DFT results

At the revTPSS level, MgScTa (P3m1, trigonal) shows an atomic volume of 21 A^3/atom.
According to r2SCAN+D3(BJ), AlAsSSi (P3m1, trigonal) has an atomic volume of 22 A^3/atom.
According to HSE06, BInNP (P3m1, trigonal) (P = 2.5 GPa) has an atomic volume of 14 A^3/atom.
At the PBEsol level, Ga2Al3P5 (R3m) (at 4 GPa) shows an atomic volume of 19 A^3/atom.
At the PET-OMat-S (machine-learned potential) level, AgNb₈ (I4/mmm, tetragonal) (-1% biaxial strain parallel to (001)) shows an atomic volume of 18 A^3/atom.
At the LDA level, RbHS (P21/m) (+1.5% biaxial strain in the (010) plane) shows an atomic volume of 24 A^3/atom.
At the SG4 level, Ti4ZnC2S (P-6m2) shows an atomic volume of 13 A^3/atom.
According to HISS+SOC, Ba2LiAuAs2 (P-6m2) (-2% biaxial strain in the (10-10) plane) has an atomic volume of 26 A^3/atom.
According to LDA, Al₂CuTi (P4/mmm, tetragonal) has an atomic volume of 14 A^3/atom.
According to LDA, zinc-blende MgSe (+2.4% biaxial strain parallel to (001)) has an atomic volume of 26 A^3/atom.
According to PET-MAD-S 1.6 (machine-learned potential), Li₂S₃SeSnZn (P1, triclinic) has an atomic volume of 22 A^3/atom.
At the PET-OMat-S (machine-learned potential) level, MnFe3Ni2Ge2 (Fmmm) shows an atomic volume of 12 A^3/atom.
According to r2SCAN+D4+SOC, Al₂BaSe₂Te₂ (Cccm, orthorhombic) (under uniaxial strain of -1% in the [100] direction) has an atomic volume of 32 A^3/atom.
At the PBEsol level, wurtzite BeTe shows an atomic volume of 22 A^3/atom.
At the PET-OMat-S+D3(BJ) (machine-learned potential) level, hexagonal SZn shows an atomic volume of 19 A^3/atom. Experimentally, it has a volume of 19.81 Å³/atom (diffraction).
According to rev-vdW-DF2, HfS₈Si₂Ti (I4̄m2, tetragonal) (under uniaxial strain of -2.25% in the [100] direction) has an atomic volume of 20 A^3/atom.
At the PBEsol level, B₂BaO₃S₃Zr (P1, triclinic) shows an atomic volume of 17 A^3/atom.
According to r2SCAN, AlIr₃Si₂ (P4/mmm, tetragonal) has an atomic volume of 13 A^3/atom.
According to PBEsol, rock-salt CaSe (Fm3̄m, cubic) (under uniaxial strain of +1.5% in the [111] direction) has an atomic volume of 25 A^3/atom.
At the SevenNet-0 (machine-learned potential) level, GeIn₂Ni₃ (P6/mmm, hexagonal) shows an atomic volume of 16 A^3/atom.
At the GAM level, CrMn₆Nb₄V (I4/mmm, tetragonal) shows an atomic volume of 13 A^3/atom.
According to PBEsol, AgScZn₂ (F4̄3m, cubic) has an atomic volume of 16 A^3/atom.
According to PET-MAD-S 1.6 (machine-learned potential), AuPd₂Zn₃ (P4/mmm, tetragonal) (P = 2.5 GPa) has an atomic volume of 14 A^3/atom.
According to SCAN+rVV10, akimotoite (MgO₃Si) has an atomic volume of 9 A^3/atom. Experiment gives MgO3Si (R-3) a volume of 8.75 Å³/atom (diffraction).
According to optB88-vdW, AuPd₃ (I4/mmm, tetragonal) (P = 8 GPa) has an atomic volume of 15 A^3/atom.
At the HSE06 level, Au₂Ga₂GdSr (P3̄m1, trigonal) shows an atomic volume of 23 A^3/atom.
At the PBEsol level, Pb5Mg2S5Se2 (R3m) shows an atomic volume of 24 A^3/atom.
At the PBEsol level, Pd5IrAg2 (P2/m) shows an atomic volume of 15 A^3/atom.
At the PET-OMat-S (machine-learned potential) level, Cs₄Li₂Na₂SeTe₃ (Fmm2, orthorhombic) shows an atomic volume of 38 A^3/atom.
At the MACE-MPA-0+D3(BJ) (machine-learned potential) level, Mg2Zn3CdSe4Te2 (P1) shows an atomic volume of 27 A^3/atom.
According to HSE06, ordered Ga₀.₂In₀.₈As (Imm2, orthorhombic) has an atomic volume of 27 A^3/atom.
According to MACE-MPA-0 (machine-learned potential), AgInS₅Zn₃ (P1, triclinic) has an atomic volume of 22 A^3/atom.